1. CaLa5 (space group P4/mmm), substitutional zirconium impurity at the calcium site, 1 of 4 replaced: PBEsol substitution energy 0.81 eV
2. C4NbZr4 (space group I4/m), (001) face, 4.7-Å-thick slab: r2SCAN DOS within ~0.2 eV of EF 0.543 states/eV per atom
3. NTiV2 (space group P4/nmm), substitutional hafnium impurity at the titanium site, 1 of 8 replaced: PBEsol substitution energy 0.35 eV
4. rock-salt NV: r2SCAN cell volume per atom 8.7 A^3/atom; vs measured: volume 8.82 Å³/atom (293 K, diffraction)
5. CoMoP (space group Pnma), (100) face, 8.6-Å-thick slab: r2SCAN mean nearest-neighbor separation 2.246 Å, vertical distance between the film's topmost and bottommost nuclei 8.375 Å, shortest interatomic contact 2.129 Å
6. Mg2SiO4 (space group P-3m1), Pt substituting for Mg (site 2 of 2), 12.5% Pt: r2SCAN M_tot per cell 2 μ_B, largest atomic spin magnetic moment 1.301 μ_B
7. Ge5Sn (space group P21/m), (010) face, 8.2 Å layer with hydrogen surface passivation: PET-OMAD-S (machine-learned potential) excess energy per unit surface area vs. the bulk and free H2 molecules 0.333 J m⁻²
8. WSn3S4Se4 (space group R3m), P substituting for S (next to 3 Sn), 1 in 8: SevenNet-l3i5 (machine-learned potential) substitution energy 1.16 eV
9. ScGaAlN3 (space group Cmc21), neutral Sc vacancy, 24-atom cell: r2SCAN theoretical largest Eg near the Fermi energy 2.128 eV, theoretical energy gap between occupied and unoccupied states 0.046 eV
10. Li2Rb2Te4Zr (space group C2), neutral zirconium-on-lithium antisite (site 2 of 2), 36-atom supercell: PBEsol theoretical energy gap between occupied and unoccupied states 0.279 eV
11. Zr5ZnSb3 (space group P63/mcm), neutral Zr-on-Zn antisite, 36-atom cell: r2SCAN average nearest-neighbor outward relaxation at the defect site 0.113 Å, maximum displacement of a host atom from its unrelaxed position 0.162 Å
12. O6Pb2SbY (space group C2/m), neutral antimony vacancy, 40-atom supercell: PBEsol theoretical largest Eg near the Fermi energy 1.432 eV, theoretical energy gap between occupied and unoccupied states 0.000 eV
13. Nb7Mo (space group P4/mmm), neutral Nb vacancy (site 4 of 4), 32-atom cell, Mo-rich: HSE06 (remark: doubtful: it includes the strain energy of another functional's geometry) formation energy 4.16 eV
14. InSe4Y5 (space group I4/m), (001) face, 8.7-Å-thick slab: PBEsol DOS within ~0.2 eV of EF 0.442 states/eV per atom
15. Al6Co3NiRh2 (space group Immm): HSE06 (remark: doubtful: the cells may be in different spin or electronic states, so their differences needn't come from the stated change) formation energy referenced to the Immm phases of Rh5NiAl6 and Co5NiAl6 69.80 meV atom⁻¹
16. As2Fe3Ti2 (space group R3m): r²SCAN0 theoretical largest Eg near the Fermi energy 2.565 eV, theoretical energy gap between occupied and unoccupied states 2.565 eV
17. Cd2S3SeZn2 (space group Pmm2): WC cell volume per atom 22.5 A^3/atom
18. Nb5Cu (space group P4/mmm): HSE06 theoretical band-gap energy 0.00 eV
19. BrCd2I3 (space group Pm): r²SCAN+D3(BJ) (remark: doubtful) electron effective mass m* 0.52 m₀
20. CoPt2 (space group I4/mmm), substitutional nickel impurity at the platinum site, 1 of 18 replaced: r2SCAN DOS within ~0.4 eV of EF 0.759 states/eV per atom, spin polarisation of the electronic states near the Fermi level -50.38 %, M_tot per cell 25.63 μ_B, largest atomic spin magnetic moment 2.233 μ_B
21. Be2HgZnSeTe3 (space group Pmm2): PBEsol bulk modulus K 56 GPa
22. Bi2CeLi3 (space group P-3m1), (10-10) face, 12.1-Å-thick slab: HSE06 theoretical band-gap energy 0.22 eV
23. Cr3Si4 (space group I4/mmm), (110) face, 10.7-Å-thick slab: r2SCAN surface energy γ 1.93 J m⁻²
24. Sr6MgAg (space group I4/mmm), (100) surface, 11.4 Å film: HSE06 (remark: doubtful) DOS within ~0.2 eV of EF 0.939 states/eV per atom
25. AgAl2SiSr (space group Imm2): r²SCAN+SOC DOS within ~0.2 eV of EF 0.216 states/eV per atom
26. Cl2GaI2Y (space group P-1): rVV10 crystallographic density Dx 3.804 g/cc, mean nearest-neighbor separation 2.838 Å, a 7.767 Å, cell parameter along the b axis 7.981 Å, cell length c 8.423 Å, average bond length from I to its 3 closest atoms 3.163 Å
27. CsCl-type AlRu, substitutional gadolinium impurity at the ruthenium site, 6.25% Gd-doped: PBEsol DOS within ~0.4 eV of EF 0.706 states/eV per atom, spin polarisation of the electronic states near the Fermi level -0.12 %, M_tot per cell 6.989 μ_B, largest atomic spin magnetic moment 6.946 μ_B
28. AlO4Ru (space group P21/c), substitutional nitrogen impurity at the oxygen site (next to 2 Al and 1 Ru), 1 of 24 replaced: r2SCAN (remark: doubtful) a 5.342 Å, cell parameter along the b axis 4.504 Å, cell length c 5.362 Å, ⟨dNN⟩ (dopant site, 3-fold coordination) 1.959 Å, relative variation of the volume per atom -0.258 %
29. double perovskite Ba2IrLuO6, neutral lutetium-on-barium antisite, 30-atom supercell: HSEsol M_tot per cell 5 μ_B, largest atomic spin magnetic moment 0.983 μ_B
30. Cr2MoN4Nb (space group P3m1), neutral interstitial nitrogen, 32-atom supercell, elemental reference states: r²SCAN+rVV10 (remark: doubtful: the cells may be in different spin or electronic states, so their differences needn't come from the stated change) formation energy 1.42 eV
31. Ag2GaS3 (space group Cc): PBEsol cell volume per atom 21.3 A^3/atom
32. Nb2S4Se2W (space group Cm), freestanding sheet, 1L nanosheet: r²SCAN+D3(BJ) formation energy from the elements -0.98 eV/atom